We ran PBE on RbMg₂AsS (I4̄m2) (remark: doubtful) and found that its mean electronic relative permittivity is 5.760 and its long-wavelength refractive index (mean over directions) is 2.400. We ran PBE on GeSi₁₁ (Cm) (remark: doubtful) and found that its mean electron effective mass is 0.27 electron masses. We ran PET-OMat-S (machine-learned potential) on HfSiC₂ (P3m1) and found that its bulk modulus is 157 GPa. When PtNiSi₂ (Pmc2₁) (-2% biaxial strain parallel to (010)) is calculated with PET-OMat-S (machine-learned potential), the volume is 13 Å³ per atom. When Mg2HgSeTe2 (P3m1) is calculated with WC (remark: without LO-TO splitting), the highest zone-center phonon frequency is 273 cm⁻¹. When K₂NaCl₃ (P3̄m1) is calculated with PBEsol, the lattice constant a is 4.250 Å, the lattice constant c is 10.52 Å, the density is 2.095 g/cm³, the mean distance to the nearest neighbour is 2.984 Å, the shortest distance from K to its first shell of neighbours is 3.086 Å and the longest distance from K to its first shell of neighbours is 3.088 Å. When CuAu-ordered In₀.₅Ga₀.₅Sb is calculated with PET-OMAD-S+D3(BJ) (machine-learned potential), the shear modulus (Hill average) is 23.32 GPa, the Young's modulus (Hill average) is 60.63 GPa, the elastic constant C11 is 88.73 GPa, the elastic constant C12 is 22.99 GPa, the elastic constant C13 is 40.23 GPa and the elastic constant C33 is 70.67 GPa. When Ga₂AlP₂As (Imm2) is calculated with PBEsol (remark: doubtful), the mean electron effective mass is 0.35 electron masses. We ran PW91 on ScTaFe₂ (Fm3̄m) (remark: doubtful) and found that its density of states within about 0.2 eV of the Fermi level is 0.268 states/eV per atom and its mean Fermi velocity is 2.514 10⁵ m/s. We ran r2SCAN on HfZr (P-6m2) and found that its density of states within about 0.2 eV of the Fermi level is 0.757 states/eV per atom and its mean Fermi velocity is 3.667 10⁵ m/s. We ran r2SCAN on GeHf₂O₆ (C222) (+2% biaxial strain parallel to (100)) (remark: doubtful) and found that its hole mass (harmonic mean over directions) is 2.801 m_e. We ran PBEsol on rutile (TiO₂) (+5.4% shear deformation between [110] and [001]) (remark: doubtful) and found that its lowest optical phonon at the zone centre (negative if imaginary) is -71.08 cm⁻¹. We ran PBE on Cs₂BaPbCl₆ (P4/mmm) and found that its mean electron effective mass is 0.39 electron masses. When a sheet of SnO (-3% uniaxial strain along a shortest lattice vector) is calculated with PBEsol, the hole mass (harmonic mean over directions) is 2.818 m_e, the energy relative to the unstrained cell is -0.512 meV/atom and the uniaxial stress, positive in tension is 0.131 N/m. We ran PBE on Ga₂AlAs₃ (P3m1) (+0.8% biaxial strain parallel to (0001)) and found that its volume is 24 Å³ per atom. When K₂NiAs₂ (Cmcm) is calculated with LDA, the lattice constant a is 6.379 Å, the lattice constant b is 13.55 Å, the lattice constant c is 5.611 Å, the density is 3.927 g/cm³ and the mean distance to the nearest neighbour is 2.672 Å. Experimentally, K2NiAs2 (Cmcm) has a = 6.606, b = 13.867, c = 5.745 Å (diffraction, on the paper's own axes). When Fe₄CoPtNi₂ (P4mm) is calculated with EAM (force field) (remark: doubtful: it relaxed to a cell whose proportions differ from the given one's by over 8%), the elastic constant C44 is 115.2 GPa. When YBiV₂O₈ (I4̄) is calculated with PBE (remark: without LO-TO splitting), the highest zone-center phonon frequency is 802 cm⁻¹. When Zn3HgSSe2Te (Pm) is calculated with optB86b-vdW, the formation energy is -0.5 eV per atom. We ran optB88-vdW on zinc-blende SiGe (F-43m) and found that its energy relative to the R3 structure is -139.3 meV/atom, its shear modulus (Hill average) is 55.94 GPa, its Young's modulus (Hill average) is 132.9 GPa, its Poisson's ratio (Hill average) is 0.188 and its Vickers hardness (empirical estimate) is 8.447 GPa. When covellite CuS is calculated with revPBE, the volume is 18 Å³ per atom. Experiment gives CuS (P63/mmc) a volume of 17.01 Å³/atom (diffraction). When BiCoS₃ (P4mm) (uniaxial [001] strain of -2%) is calculated with LDA, the density of states within about 0.2 eV of the Fermi level is 0.808 states/eV per atom and the uniaxial stress, positive in tension is -0.661 GPa. We ran PET-OMat-S (machine-learned potential) on SnSi7C8 (P3m1) (remark: without LO-TO splitting) and found that its highest zone-center phonon frequency is 895 cm⁻¹. We ran PBE on TiV (R3̄m) and found that its density of states within about 0.2 eV of the Fermi level is 1.730 states/eV per atom, its mean Fermi velocity is 3.342 10⁵ m/s and its energy relative to the P-6m2 structure is -5.17 meV/atom. When SbSI (Pnma) is calculated with PBE+D3(BJ), the mean electron effective mass is 0.33 electron masses. When ordered GaP₀.₅Sb₀.₅ (R3m) (at the lattice parameters of In₂PSb) is calculated with revPBE+D3(BJ), the theoretical band gap is 0.0 eV. When CO₂ (C2/c) is calculated with PBEsol, the volume is 7 Å³ per atom. In the lab, CO2 (Pa-3) shows a volume of 14.82 Å³/atom (150 K, diffraction). We ran MS2 on cubic CaTiO3 (Pm-3m) and found that its theoretical band gap is 2.3 eV. In the lab, CaTiO3 (Pnma) shows a band gap of 3.6 eV (approximate). When Cu₂NiSn (Amm2) (+2% biaxial strain parallel to (001)) is calculated with PBEsol, the volume is 14 Å³ per atom. Measurements on unstrained Cu2NiSn (Fm-3m) find a volume of 13.26 Å³/atom (diffraction). When ordered AlP₀.₅As₀.₅ (R3m) (+1% biaxial strain parallel to (0001)) is calculated with PBEsol, the energy relative to the unstrained cell is 2.226 meV/atom and the mean in-plane stress, positive in tension is 1.672 GPa. When Lu₆Ni₂Ga (Immm) is calculated with PBE, the volume is 23 Å³ per atom. When ordered AlP₀.₄As₀.₆ (R3m) is calculated with PET-MAD-S 1.6 (machine-learned potential) (remark: without LO-TO splitting), the highest zone-center phonon frequency is 459 cm⁻¹.